beta-In2Se3: theory against experiment

Volume
- calculated, PBE+D4: 24.93 Å³/atom
- calculated, PBE: 28.3 Å³/atom
- calculated, LDA: 24.03 Å³/atom
- calculated, r²SCAN+D3(BJ): 25.45 Å³/atom
- calculated, r²SCAN+rVV10: 25.42 Å³/atom
- calculated, optB86b-vdW: 25.41 Å³/atom
- calculated, PBE+D3: 25.8 Å³/atom
- calculated, vdW-DF-C09: 25.18 Å³/atom
- calculated, vdW-DF: 28.81 Å³/atom
- calculated, rev-vdW-DF2: 25.48 Å³/atom
- calculated, optB88-vdW: 26.73 Å³/atom
- calculated, r2SCAN: 26.51 Å³/atom
- calculated, PBE+D3(BJ): 24.93 Å³/atom
- measured: 27.85 Å³/atom (diffraction)

Lattice constant c
- calculated, PBE+D3(BJ): 27.26 Å
- calculated, r²SCAN+D3(BJ): 28.12 Å
- measured: 28.762 Å (α (rhombohedral, R))
- measured: 29.41 Å (diffraction)

Lattice constant a
- calculated, r²SCAN+D3(BJ): 3.96 Å
- calculated, PBE+D3(BJ): 3.977 Å
- measured: 4.05 Å (β, rhombohedral layered)
- measured: 4.025 Å (α (rhombohedral, R))
- measured: 4.033 Å (tetradymite type, high-temperature phase)